We ran HSE06 on YScCu2Ga2 (P-3m1, no. 164) (P = 9 GPa) and found that its lowest Γ-point phonon frequency excluding acoustic modes (imaginary reported as negative) is 99.14 cm-1.
When Ge3SiO8 (R-3) is calculated with AM05 (remark: doubtful: it includes the strain energy of another functional's geometry), the formation energy from the elements is -1.63 eV atom⁻¹.
We ran revM06 on ordered Hg0.75Zn0.25S (I-42m, no. 121) and found that its calculated VBM–CBM gap is 2.35 eV.
When ZrTaNb2N4 (Pmm2, no. 25) is calculated with r2SCAN, the formation energy from the elements is -1.43 eV atom⁻¹.
We ran HSE06 on gadolinium niobate (GdNbO4) (P2/c, no. 13) and found that its formation energy from the elements is -3.25 eV atom⁻¹.
When Mg2Ga3AlO8 (R3m) is calculated with r2SCAN, the lowest Γ-point phonon frequency excluding acoustic modes (imaginary reported as negative) is 126.8 cm-1, the average κ_L at 300 K is 16.87 W m⁻¹ K⁻¹, the κ_L perpendicular to c at 300 K is 16.84 W m⁻¹ K⁻¹, the c-axis lattice thermal conductivity at 300 K is 16.93 W m⁻¹ K⁻¹ and the Tr(κ_L)/3 at 300 K with zero isotopic mass variance is 17.01 W m⁻¹ K⁻¹.
We ran SevenNet-l3i5 (machine-learned potential) on ScCu5S (P4/mmm, no. 123) and found that its C44 is 19.76 GPa and its ν (Hill average) is 0.410.
We ran r2SCAN on CaPb4Se4S (I4/m, no. 87) and found that its reciprocal of the direction-averaged inverse hole effective mass is 0.287 mₑ, its highest zone-center phonon frequency of the computed cell is 192.6 cm-1 and its energy relative to the composition-weighted average of CaPb4S5 and CaPb4Se5 in their I4/m forms is 4.487 meV atom⁻¹.
When LuScO2BrCl (Pmm2, no. 25) is calculated with r2SCAN+D3(BJ) (remark: without LO-TO splitting), the highest phonon wavenumber at q = 0 (without LO–TO splitting) is 588 cm-1.
We ran rev-vdW-DF2 on strontium metavanadate (SrV2O6) (C2/m, no. 12) (P = 6 GPa) and found that its volume is 12.3 Å³ per atom. As measured, SrV2O6 (Pnma) at ambient pressure has a volume of 12.49 Å³/atom (diffraction).
We ran LDA on rock-salt aluminum nitride and found that its calculated VBM–CBM gap is 4.61 eV. Experiment gives AlN (wurtzite, P63mc) a band gap of 5.9 eV (300 K).
When Li2InGaS4 (I-4, no. 82) is calculated with PBEsol, the C13 is 38.13 GPa, the C33 is 60.93 GPa, the C44 is 28.73 GPa, the ν (Hill average) is 0.310, the isotropic aggregate V_P is 4.587 km s⁻¹ and the transverse elastic wave velocity in the polycrystal is 2.406 km s⁻¹.
When ScKTe2 (P-3m1, no. 164) is calculated with vdW-DF2, the calculated smallest direct gap is 1.190 eV.
We ran r2SCAN on Rb2Zn2OSeS (Cm, no. 8) and found that its reciprocal of the direction-averaged inverse hole effective mass is 0.753 mₑ, its highest zone-center phonon frequency of the computed cell is 652.3 cm-1 and its energy relative to the composition-weighted average of Rb2Zn2OS2 and Rb2Zn2OSe2 in their C2/m forms is 4.591 meV atom⁻¹.
We ran DD-RSH-CAM on SrZn2Cl5F (Cm, no. 8) and found that its calculated VBM–CBM gap is 8.23 eV.
When hafnium digermanide (HfGe2) (Fddd, no. 70) is calculated with r2SCAN, the DOS near E_F (about ±0.2 eV) is 0.326 states/eV per atom, the isotropically averaged Drude plasma energy is 5.956 eV and the directionally averaged resistivity–mean free path product is 12.55 10⁻¹⁶ Ω m².
We ran PBEsol on LiIn2AsTe2 (I-4m2, no. 119) and found that its lowest Γ-point phonon frequency excluding acoustic modes (imaginary reported as negative) is 37.19 cm-1.
When Y2VAu3 (R-3m, no. 166) is calculated with PBEsol, the formation energy from the elements is -0.42 eV atom⁻¹.
We ran HSE06 on AuLiCuPSe4 (I-4) and found that its volume is 22.3 Å³ per atom.
When Ag4Au2TaNbS8 (P-4m2, no. 115) (-2% isotropic strain within the (001) plane) is calculated with SevenNet-0+D3(BJ) (machine-learned potential), the total energy per atom referenced to zero strain is 3.092 meV atom⁻¹ and the average in-plane stress (tensile positive) is -0.965 GPa.
When Hf4AuC2P (P-6m2, no. 187) is calculated with OFR2, the DOS near E_F (about ±0.2 eV) is 0.400 states/eV per atom.
We ran MACE-MPA-0 (machine-learned potential) on Y3InN (Pm-3m) and found that its lowest Γ-point phonon frequency excluding acoustic modes (imaginary reported as negative) is 107.8 cm-1.
We ran optB88-vdW on HfTiSe2Te2 (P2/m, no. 10) (uniaxial [010] strain of +1%) and found that its volume is 27.5 Å³ per atom.
When BaSrAlGa3O8 (P3, no. 143) is calculated with r2SCAN, the formation energy from the elements is -2.67 eV atom⁻¹.